Calculations on γ-GaSe (R3m) with r2SCAN+rVV10 with independent particles and r2SCAN+rVV10's gap, where absorption reaches 1 per μm yield a photon energy at α = 1 × 10⁴ cm⁻¹ of 1.84 eV.
Calculations on spinel CuCo₂S₄ with DFT-r2SCAN yield a total magnetic moment per atom of 0.00 μ_B/atom.
Calculations on HgI (mercury iodide) (R3m) with HSE06+D3 yield a volume per atom of 35.6 A^3/atom. Experiment gives HgI (I4/mmm) a volume of 34.92 Å³/atom (150 K, diffraction).
Calculations on LiCaN (lithium calcium nitride) (P4/nmm) with DFT-r2SCAN yield a volume per atom of 11.9 A^3/atom.
Calculations on AgSb₆PTe₂ (R3̄m) with r2SCAN+rVV10 yield a total magnetic moment per atom of 0.00 μ_B/atom.
With r2SCAN+rVV10 with independent particles and HSE06's gap, we obtain for Sr₃SnCl₈ (strontium tin chloride) (I4/mmm) an electronic contribution to the relative permittivity at the independent-particle level of 3.40, an Abbe number of 27.0, a polarization-dependent absorption edge shift of 0.28 eV, a theoretical maximum solar cell efficiency for a film 500 nm thick of 0.0 % and an absorption coefficient at 589 nm of 0.00 per μm.
With DFT-r2SCAN, we obtain for NbIr4ZnB4 (P1) an E_f of -0.30 eV per atom.
Calculations on intermetallic KCa₇ (Fm3̄m) with DFT-r2SCAN yield a calculated VBM–CBM gap of 0.00 eV.
With r2SCAN+rVV10, we obtain for LiCuZrS3 (Cmcm) a min. optical phonon freq. (Γ point) of -73 cm-1 and a maximum phonon frequency ω_max at Γ (with NAC) of 355 cm-1.
With DFT-r2SCAN, we obtain for SrAgCd (Imm2) an E_f of -0.32 eV per atom.
Calculations on MgRh2Ge (Fm-3m) with a learned potential, at 300 K with vibrations, on a structure that the potential relaxed and DFT didn't yield a volume at 300 K from a machine-learned potential including vibrational effects of 13.78 A^3/atom.
With DFT-r2SCAN, we obtain for intermetallic Zr₂Cu (I4/mmm) an energy width of the hyperbolic regime of 0.00 eV, a C*ab of 6, a perceptual lightness L* of 81, a redness (a*) of -3, a CIE b* of -5 and a lowest of the three principal plasma energies of 3.49 eV.